First-principles data

Na2ScCrSe4 in P2/m, moments aligned in the same direction by DFT-PBEsol → lattice parameter a 6.534 Å, cell length b 3.803 Å, cell parameter along the c axis 7.214 Å, density ρ 4.466 g cm⁻³, ⟨d_NN⟩ 2.675 Å
Ta3W2Al6 in Cmmm by DFT-r2SCAN → lattice parameter a 4.435 Å, cell length b 28.42 Å, cell parameter along the c axis 2.768 Å, density ρ 10.21 g cm⁻³, ⟨d_NN⟩ 2.631 Å
ZnBi2O6 in C2 by DFT-r2SCAN → lattice parameter a 10.84 Å, cell length b 4.048 Å, cell parameter along the c axis 5.832 Å, density ρ 8.222 g cm⁻³, ⟨d_NN⟩ 2.002 Å, cell angle beta (conventional cell) 113.9 deg
MnAg3Zn4 in P4/mmm by DFT-PBEsol → lattice parameter a 2.809 Å, cell parameter along the c axis 14.79 Å, density ρ 9.107 g cm⁻³, ⟨d_NN⟩ 2.690 Å
HfSnSe2Te2 in P3m1, under 1.5 GPa by r²SCAN+rVV10 → lattice parameter a 3.884 Å, cell parameter along the c axis 12.68 Å, density ρ 7.122 g cm⁻³, ⟨d_NN⟩ 2.760 Å, mean bond length between the Sn site and its 6 nearest neighbours 2.808 Å
PdAu4Ag3 in I4/mmm, +2.4% biaxial strain in the (001) plane by DFT-r2SCAN → lattice parameter a 4.187 Å, cell parameter along the c axis 15.68 Å, density ρ 14.71 g cm⁻³, ⟨d_NN⟩ 2.858 Å, minimum first-shell coordination distance d_min of Au 2.849 Å, longest Au–X distance (X = first-shell neighbor) 2.961 Å
SrMg2NiF8 in P2/m, moments aligned in the same direction by DFT-PBEsol → lattice parameter a 4.878 Å, cell length b 6.443 Å, cell parameter along the c axis 4.883 Å, density ρ 3.755 g cm⁻³, ⟨d_NN⟩ 2.033 Å
Cd3CaO4 in Cmmm, biaxial ε_∥ = -0.5%, (001) plane by DFT-HSE06 → lattice parameter a 6.645 Å, cell length b 9.419 Å, cell parameter along the c axis 3.383 Å, density ρ 6.922 g cm⁻³, ⟨d_NN⟩ 2.352 Å, minimum first-shell coordination distance d_min of Cd 2.345 Å
Ge4SiC3 in R3m by DFT-r2SCAN → lattice parameter a 3.488 Å, cell parameter along the c axis 34.50 Å, density ρ 4.860 g cm⁻³, ⟨d_NN⟩ 2.000 Å
Nb3SnC in Cmcm, biaxial ε_∥ = +3%, (100) plane by DFT-r2SCAN → lattice parameter a 3.186 Å, cell length b 11.78 Å, cell parameter along the c axis 8.882 Å, density ρ 8.157 g cm⁻³, ⟨d_NN⟩ 2.335 Å, minimum first-shell coordination distance d_min of Nb 2.169 Å
Au6Ga in R-3, at 5 GPa by DFT-r2SCAN → lattice parameter a 11.84 Å, cell parameter along the c axis 2.928 Å, density ρ 17.55 g cm⁻³, ⟨d_NN⟩ 2.624 Å, mean bond length between the Ga site and its 8 nearest neighbours 2.700 Å
MgLa2CoO6 in R-3, -0.8% uniaxial strain along [0001] by DFT-r2SCAN → lattice parameter a 5.485 Å, cell parameter along the c axis 13.07 Å, density ρ 6.689 g cm⁻³, ⟨d_NN⟩ 2.002 Å, minimum first-shell coordination distance d_min of Co 1.871 Å, longest Co–X distance (X = first-shell neighbor) 1.871 Å
Li2CdTe2 in P21/m, at 1 GPa by DFT-r2SCAN → lattice parameter a 4.479 Å, cell length b 4.471 Å, cell parameter along the c axis 13.03 Å, density ρ 4.859 g cm⁻³, ⟨d_NN⟩ 2.807 Å, minimum first-shell coordination distance d_min of Te 2.758 Å
Co4NiCu3 in R-3m, under 5 GPa by DFT-PBEsol → lattice parameter a 4.926 Å, cell parameter along the c axis 12.07 Å, density ρ 9.524 g cm⁻³, ⟨d_NN⟩ 2.463 Å, minimum first-shell coordination distance d_min of Co 2.463 Å, longest Co–X distance (X = first-shell neighbor) 2.464 Å
Y2ScHf3Ir6 in Immm by DFT-r2SCAN → lattice parameter a 4.535 Å, cell length b 7.000 Å, cell parameter along the c axis 13.62 Å, density ρ 14.68 g cm⁻³, ⟨d_NN⟩ 2.814 Å
LiMgLa2Rh2Si4 in C222 by DFT-r2SCAN → lattice parameter a 5.950 Å, cell length b 10.39 Å, cell parameter along the c axis 5.955 Å, density ρ 5.659 g cm⁻³, ⟨d_NN⟩ 2.618 Å
A15 V3Pt, under 6 GPa by DFT-r2SCAN → lattice parameter a 4.750 Å, density ρ 10.78 g cm⁻³, ⟨d_NN⟩ 2.445 Å, minimum first-shell coordination distance d_min of Pt 2.655 Å, longest Pt–X distance (X = first-shell neighbor) 2.655 Å, change in cell volume -2.388 % [expt.: V3Pt (Pm-3n) at ambient pressure: a = 4.814 Å (diffraction)]
ordered Li2Sn0.5Si0.5S3 in P1 by DFT-HSE06 → lattice parameter a 6.485 Å, cell length b 6.679 Å, cell parameter along the c axis 6.835 Å, density ρ 2.444 g cm⁻³, ⟨d_NN⟩ 2.260 Å, minimum first-shell coordination distance d_min of S 2.075 Å
C8H10P2 in P21/c, under 4 GPa by r²SCAN+D3(BJ) → lattice parameter a 6.062 Å, cell length b 6.917 Å, cell parameter along the c axis 8.819 Å, density ρ 1.617 g cm⁻³, ⟨d_NN⟩ 1.173 Å, minimum first-shell coordination distance d_min of H 1.089 Å
Au5Cu3 in I4mm, under 2 GPa by DFT-r2SCAN → lattice parameter a 3.995 Å, cell parameter along the c axis 15.21 Å, density ρ 16.08 g cm⁻³, ⟨d_NN⟩ 2.664 Å, minimum first-shell coordination distance d_min of Cu 2.583 Å, longest Cu–X distance (X = first-shell neighbor) 2.825 Å
BaSrO4 in C2/m, at 4 GPa by DFT-PBEsol → lattice parameter a 6.563 Å, cell length b 5.109 Å, cell parameter along the c axis 5.138 Å, density ρ 5.570 g cm⁻³, ⟨d_NN⟩ 1.834 Å, minimum first-shell coordination distance d_min of Ba 2.552 Å
SrGe2P2 in R-3m, uniaxial [0001] strain of -0.75% by r²SCAN+rVV10 → lattice parameter a 3.882 Å, cell parameter along the c axis 24.96 Å, density ρ 4.508 g cm⁻³, ⟨d_NN⟩ 2.617 Å, minimum first-shell coordination distance d_min of Ge 2.515 Å, longest Ge–X distance (X = first-shell neighbor) 2.515 Å
antifluorite rubidium(I) oxide in Fm-3m, under 1 GPa by DFT-HSE06 → lattice parameter a 6.696 Å, density ρ 4.136 g cm⁻³, ⟨d_NN⟩ 2.899 Å, minimum first-shell coordination distance d_min of Rb 2.899 Å, longest Rb–X distance (X = first-shell neighbor) 2.899 Å, change in cell volume -3.421 % [expt.: Rb2O (Fm-3m) at ambient pressure: density = 4 g/cm³; Rb2O (fluorite, Fm-3m) at ambient pressure: a = 6.74 Å (X-ray diffraction)]
AgGe2As3 in Cc by DFT-r2SCAN → lattice parameter a 7.021 Å, cell length b 12.29 Å, cell parameter along the c axis 6.982 Å, density ρ 5.537 g cm⁻³, ⟨d_NN⟩ 2.448 Å, cell angle beta (conventional cell) 108.0 deg
TaPt2S3Se3 in Cm, biaxial ε_∥ = +3.6%, (100) plane by r²SCAN+D3(BJ) → lattice parameter a 12.57 Å, cell length b 3.680 Å, cell parameter along the c axis 8.685 Å, density ρ 7.860 g cm⁻³, ⟨d_NN⟩ 2.422 Å, minimum first-shell coordination distance d_min of Ta 2.329 Å
TlCu3Se2 in C2/m, biaxial ε_∥ = +3%, (001) plane by DFT-HSE06 → lattice parameter a 15.70 Å, cell length b 4.128 Å, cell parameter along the c axis 8.326 Å, density ρ 7.379 g cm⁻³, ⟨d_NN⟩ 2.573 Å, minimum first-shell coordination distance d_min of Se 2.402 Å
elemental nitrogen in C2221, under 2 GPa by HSE06+D3 → lattice parameter a 3.728 Å, cell length b 5.750 Å, cell parameter along the c axis 6.227 Å, density ρ 1.394 g cm⁻³, ⟨d_NN⟩ 1.101 Å, minimum first-shell coordination distance d_min of N 1.101 Å [expt.: N2 (cubic, Pa-3) at ambient pressure: density = 1.03 g/cm³]
FeIr4In3 in P4/mmm by DFT-PBEsol → lattice parameter a 4.218 Å, cell parameter along the c axis 7.077 Å, density ρ 15.42 g cm⁻³, ⟨d_NN⟩ 2.725 Å, minimum first-shell coordination distance d_min of Ir 2.696 Å, longest Ir–X distance (X = first-shell neighbor) 2.983 Å
Ca2VO3 in Immm by DFT-r2SCAN → lattice parameter a 3.269 Å, cell length b 4.643 Å, cell parameter along the c axis 9.773 Å, density ρ 4.010 g cm⁻³, ⟨d_NN⟩ 2.259 Å
ordered Pb2CdTe2.5Se0.5 in C2/m, biaxial ε_∥ = -3%, (001) plane by DFT-r2SCAN → lattice parameter a 7.598 Å, cell length b 12.93 Å, cell parameter along the c axis 8.014 Å, density ρ 7.938 g cm⁻³, ⟨d_NN⟩ 3.017 Å, minimum first-shell coordination distance d_min of Pb 3.012 Å
C12H8AuN5O3 in C2, biaxial ε_∥ = -0.75%, (001) plane by r²SCAN+D3(BJ) → lattice parameter a 25.97 Å, cell length b 6.949 Å, cell parameter along the c axis 3.592 Å, density ρ 2.396 g cm⁻³, ⟨d_NN⟩ 1.187 Å, minimum first-shell coordination distance d_min of C 1.080 Å
Ca5Ga2P4 in Cmce, at 4 GPa by DFT-r2SCAN → lattice parameter a 5.511 Å, cell length b 12.42 Å, cell parameter along the c axis 15.93 Å, density ρ 2.824 g cm⁻³, ⟨d_NN⟩ 2.555 Å, minimum first-shell coordination distance d_min of P 2.402 Å